When MnFePdNi5 (#38) is calculated with DFT (LDA) (remark: doubtful: it includes the strain energy of another functional's geometry), the E_form is 0.01 eV atom⁻¹.
We ran rVV10 on MoNbSeTe3 (#156) (same cell size and shape as MoVSeTe3) and found that its net magnetization is 0.09 μB per atom.
When CdSnMg2O4 (#25) is calculated with MACE-MPA-0 (machine-learned potential), the E_form is -1.74 eV atom⁻¹.
In experiments on MgO (Fm-3m), the volume is 9.33 Å³/atom (298 K, diffraction). When MgO (#87) is calculated with BLYP, the average volume per atom is 15.1 Å³ per atom.
We ran DFT (LDA) on Li4IrAuIn2 (#187) (same cell size and shape as Mg4IrAuIn2) (remark: doubtful) and found that its N(E) within ~0.2 eV of E_F is 0.511 states/eV per atom.
When TiReS4 (#164) is calculated with rev-vdW-DF2, the lattice constant a is 3.293 Å, the c-axis length is 23.57 Å, the theoretical density is 5.436 g/cm³, the average nearest-neighbor distance is 2.412 Å, the minimum distance from Ti to its nearest neighbors is 2.416 Å and the first-shell Ti bond distance (max.) is 2.442 Å.
We ran PBEsol+DMFT on PtCo3B2 (#42) (same cell size and shape as NiCo3B2) and found that its highest long-lived on-site d-electron moment in the paramagnetic (PM) phase is 0.406 μ_B, its maximum short-time (τ = 0) d-shell moment is 1.456 μ_B and its mass enhancement factor is 1.642.
We ran hybrid DFT (HSE06) on Sn2Si4C5Ge (Pmm2) (at 10 GPa) and found that its theoretical band gap E_g is 0.00 eV.